DFT results

G0W0@PBE predicts that Cs2AgVS4 (Fddd) (on the r2SCAN+rVV10 structure) has a theoretical bandgap of 2.9 eV.

HSEsol gives Ca5B3O9F (Cm, monoclinic) a theoretical minimum direct energy gap of 5.99 eV.

B3LYP predicts that Ga4SnS7 (Pc) has a unit-cell parameter a of 7.482 Å, a cell length b of 6.572 Å, a cell length c of 12.817 Å and a β of 105.76 °. Experimentally, it has a = 7.269, b = 6.361, c = 12.408 Å (293 K, X-ray diffraction, on the paper's own axes).

HSE06, corrected for spin-orbit coupling predicts that Ta2Ba3Se9 (P21/c, monoclinic) has an E_form of -1.4 eV atom⁻¹.

LAK predicts that YPtSb (F-43m) has a unit-cell parameter a of 6.666 Å. When it is measured, a = 6.532 Å (powder).

SCAN predicts that thorium(IV) nitride (Th3N4) (R-3m, rhombohedral) has a unit-cell parameter a of 3.867 Å and a cell length c of 27.365 Å. When it is measured, a = 3.871, c = 27.385 Å (hR7).

RPBE gives dicobalt boride (Co2B) (I4/mcm, tetragonal) an E_form of -0.2 eV atom⁻¹.

DFT-HSE06 gives 2H-molybdenum diselenide (lattice parameters and atomic positions from r2SCAN+rVV10) a theoretical minimum direct energy gap of 1.82 eV. Experimentally, it has a smallest direct gap of 1.47 eV (single crystal, optical absorption).

vdW-DF2 gives Bi2O2Se (I4/mmm) a V/N of 21 A^3/atom. Experimentally, it has a volume of 18.49 Å³/atom (diffraction).

PBE+D3 gives silicon (Si) a low-frequency dielectric constant of 13. In the lab, Si (Fd-3m) shows a static permittivity of 11.7 (300 K).

r2SCANh gives gray tin (tin) a unit-cell parameter a of 6.542 Å. Experimentally, it has a = 6.491 Å (α, diamond, 298 K).

PBE0 predicts that T′-phase neodymium cuprate (remark: without LO-TO splitting) has an ω_max(Γ) of 521 cm⁻¹. In the lab, it shows a highest zone-centre phonon of 510 cm⁻¹ (single crystal, 300 K, infrared reflectance).

DFT-HSE06 predicts that sursassite Mn2Al3Si3O14H3 has an E_form of -2.5 eV atom⁻¹.

DFT-PBE predicts that EuK2GeSe5 (P21/c, monoclinic) (remark: it relaxed far from the starting structure) has an E_form of -1.0 eV atom⁻¹.

PBE0 gives Pb3Zr5 (P63/mcm, hexagonal) a unit-cell parameter a of 8.589 Å and a cell length c of 5.837 Å. Experimentally, it has a = 8.53 Å (Mn5Si3 type).

an optimally tuned hybrid gives CdTm2S4 (Fd-3m, cubic) (r²SCAN-relaxed geometry) (remark: 4f levels left out) a theoretical bandgap of 2.8 eV. When it is measured, the optical gap is 2.4 eV (spinel, approximate, optical absorption).

DFT-r2SCAN gives rhombohedral chromium tribromide (remark: without LO-TO splitting) an ω_max(Γ) of 302 cm⁻¹. In the lab, it shows a highest zone-centre phonon of 278 cm⁻¹ (rhombohedral BiI3 type, single crystal, Raman spectroscopy).

B3LYP predicts that thenardite-type silver sulfate has a unit-cell parameter a of 5.900 Å, a cell length b of 11.329 Å and a cell length c of 12.430 Å. In the lab, it shows a = 5.796, b = 10.224, c = 12.667 Å (diffraction, on the paper's own axes).

r2SCANh predicts that Cs4GeP4Se12 (Pca21, orthorhombic) has a unit-cell parameter a of 14.826 Å, a cell length b of 7.763 Å and a cell length c of 24.975 Å. Experimentally, Cs4GeP4Se12 (Pca21) has a = 14.327, b = 7.62, c = 24.63 Å (293 K, diffraction, on the paper's own axes).

DFT (LDA) predicts that sodium trititanate (Na2Ti3O7) (P21/m, monoclinic) has a maximum Gamma-point phonon wavenumber with the LO-TO correction of 958 cm⁻¹.

PET-OMat, Reuss's bound at 300 K, on a structure that the potential relaxed and DFT didn't gives vanadium aluminum carbide MAX phase an incompressibility of 154 GPa. In experiments on it, the bulk modulus is 152 GPa (polycrystal, ultrasonic speeds of sound).

DFT-HSE06 gives mercury telluride (HgTe) (F-43m, cubic) a V/N of 35 A^3/atom. Measurements on it find a volume of 33.70 Å³/atom (diffraction).

DFT-PBEsol gives α-sodium tetraborate a theoretical minimum direct energy gap of 4.72 eV.

DFT (LDA) predicts that Rh3Th (Pm-3m, cubic) has a V/N of 16 A^3/atom. Measurements on it find a volume of 17.82 Å³/atom (diffraction).